## PbZnP₂ (I4̄2d), (001) biaxial strain, ε = +3%
r²SCAN+rVV10 results
mean atomic volume: 24.2 Å³ per atom

## Tl₂LaAcSe₂S₂ (P2/m), shear strain of +1.5% between the [010] and [100] directions
HSE06 results
computed direct gap Eg,dir: 2.681 eV

## Mo₃TaTi₂ (P2/m)
MS-PBEl results
computed bandgap energy: 0.00 eV

## AlCo₂Si₂ (P3̄m1), (101̄0) biaxial strain, ε = +1.5%
r²SCAN results
c lattice constant: 4.652 Å
crystallographic density Dx: 5.432 g/cm³
⟨dNN⟩: 2.292 Å
minimum distance from Si to its nearest neighbors: 2.276 Å
maximum first-shell bond length around silicon: 2.790 Å
lattice strain Δd/d0 of the (101̄0) planes: -0.863 %

## ordered Hf₀.₅Ti₀.₅SeTe (P3m1), +2% biaxial strain parallel to (0001), zero out-of-plane strain
rVV10 results
computed bandgap energy: 0.00 eV

## Al₂Co₃V (P4/mmm), -2.4% axial strain in the [001] direction
PBEsol+SOC results
computed bandgap energy: 0.00 eV

## La3YS6 (P3m1)
r²SCAN results
computed bandgap energy: 2.50 eV

## LaCsS₂ (R3m)
PET-MAD-S 1.6 (machine-learned potential) results
mean atomic volume: 32.7 Å³ per atom

## β-Ga₂O₃ (C2/m)
r²SCAN results
remark: without LO-TO splitting
ω_max(Γ): 761 cm-1
experimental value: highest zone-centre phonon = 766.2 cm⁻¹ (beta (monoclinic), single crystal, Raman spectroscopy)

## BGaAlP₃ (P3m1)
MACE-MPA-0 (machine-learned potential) results
remark: without LO-TO splitting
ω_max(Γ): 548 cm-1

## Cs2SnCl4I2 (I4/mmm)
PET-OMat-S+D3(BJ) (machine-learned potential) results
mean atomic volume: 35.8 Å³ per atom

## hexagonal FeGe, -3.6% axial strain in the [11̄00] direction
r²SCAN results
unit-cell edge length a: 4.871 Å
c lattice constant: 4.125 Å
crystallographic density Dx: 7.371 g/cm³
⟨dNN⟩: 2.456 Å
minimum distance from Fe to its nearest neighbors: 2.435 Å
maximum first-shell bond length around iron: 2.529 Å
experimental value: unstrained FeGe (P6/mmm): a = 5.002, c = 4.055 Å